rhombohedral Fe1 O3 Sr1 [R-3m]
functional: r2SCAN+U
maximum local magnetic moment: 3.53 Bohr magnetons
magnetization: 0.00 T
expt.: Fe1 O3 Sr1 (Pm-3m): ordered moment 2.96 μB (for Fe, at 2 K, by neutron diffraction, on a single crystal), saturation moment per atom 0.7 μB (in a saturating field, 4 K, pulsed-field magnetization along [111])

tetragonal Ba1 Ce1 Fe1 O6 Sr1 [I-4m2]
functional: DFT (r2SCAN)
maximum local magnetic moment: 3.08 Bohr magnetons
magnetization: 0.00 T
FM stabilisation energy against the most favourable competing order: -10 meV per magnetic atom

orthorhombic Eu1 Pd1 Rh1 [Imma]
functional: DFT (r2SCAN)
maximum local magnetic moment: 6.78 Bohr magnetons
magnetization: 1.34 T
magnitude of the spin polarization at the Fermi level: 70 %
FM stabilisation energy against the most favourable competing order: 45 meV per magnetic atom

V3O5 [Cc]
functional: r2SCAN+U
maximum local magnetic moment: 1.44 Bohr magnetons
magnetization: 0.73 T
FM stabilisation energy against the most favourable competing order: 14.6 meV per magnetic atom
expt.: V3O5 (P2/c): ordered moment 1.28 μB (for V, 1.5 K, neutron powder diffraction)

RbTiF4 [P4/mmm]
functional: r2SCAN+U
maximum local magnetic moment: 0.70 Bohr magnetons
magnetization: 0.00 T
FM stabilisation energy against the most favourable competing order: -24 meV per magnetic atom

CsMo2Cl7 [P21/m]
functional: DFT (r2SCAN)
maximum local magnetic moment: 1.69 Bohr magnetons
magnetization: 0.00 T

WBr2Cl2 [P2/c]
functional: DFT (r2SCAN)
maximum local magnetic moment: 1.10 Bohr magnetons
magnetization: 0.16 T
FM stabilisation energy against the most favourable competing order: 2 meV per magnetic atom

FePO4 [C2]
functional: DFT (r2SCAN)
maximum local magnetic moment: 3.75 Bohr magnetons
magnetization: 0.00 T
FM stabilisation energy against the most favourable competing order: -29 meV per magnetic atom
expt.: FePO4 (Pnma): ordered moment 4.15 μB (for Fe, at 2 K, by neutron diffraction, on a powder)

tetragonal As2 Eu1 Rh2 [I4/mmm]
functional: DFT (r2SCAN)
maximum local magnetic moment: 6.87 Bohr magnetons
magnetization: 0.00 T
magnitude of the spin polarization at the Fermi level: 0.0 %
FM stabilisation energy against the most favourable competing order: -24 meV per magnetic atom

monoclinic Bi1 Mn2 O6 Sr1 [P2_1/m]
functional: r2SCAN+U
maximum local magnetic moment: 3.15 Bohr magnetons
magnetization: 0.71 T
magnitude of the spin polarization at the Fermi level: 100 %
FM stabilisation energy against the most favourable competing order: 26 meV per magnetic atom

tetragonal Fe1 Ir1 Mn4 [P4/mmm]
functional: DFT (r2SCAN)
maximum local magnetic moment: 3.78 Bohr magnetons
magnetization: 0.83 T
magnitude of the spin polarization at the Fermi level: 57 %
FM stabilisation energy against the most favourable competing order: -265 meV per magnetic atom

tetragonal Np1 Tc2 [I4_1/amd]
functional: DFT (r2SCAN)
remark: the magnetic order is undecided
maximum local magnetic moment: 3.16 Bohr magnetons
magnetization: 0.63 T
magnitude of the spin polarization at the Fermi level: 51 %
FM stabilisation energy against the most favourable competing order: 4 meV per magnetic atom

Mn5FeC3 [Pmn21]
functional: DFT (r2SCAN)
maximum local magnetic moment: 2.56 Bohr magnetons
magnetization: 1.93 T
magnitude of the spin polarization at the Fermi level: 13 %
FM stabilisation energy against the most favourable competing order: 78 meV per magnetic atom

monoclinic Fe1 Gd1 Ge2 La1 [C2/m]
functional: DFT (PBE)
maximum local magnetic moment: 7.11 Bohr magnetons
magnetization: 0.00 T
magnitude of the spin polarization at the Fermi level: 0.0 %
FM stabilisation energy against the most favourable competing order: -57.3 meV per magnetic atom

monoclinic Co1 Ir1 O6 Sr2 [C2/m]
functional: DFT (r2SCAN)
maximum local magnetic moment: 2.78 Bohr magnetons
magnetization: 0.58 T
magnitude of the spin polarization at the Fermi level: 100 %
FM stabilisation energy against the most favourable competing order: 7 meV per magnetic atom

monoclinic Mn3 O8 Pd2 [C2/m]
functional: DFT (PBE)
maximum local magnetic moment: 2.33 Bohr magnetons
magnetization: 0.00 T
FM stabilisation energy against the most favourable competing order: -74 meV per magnetic atom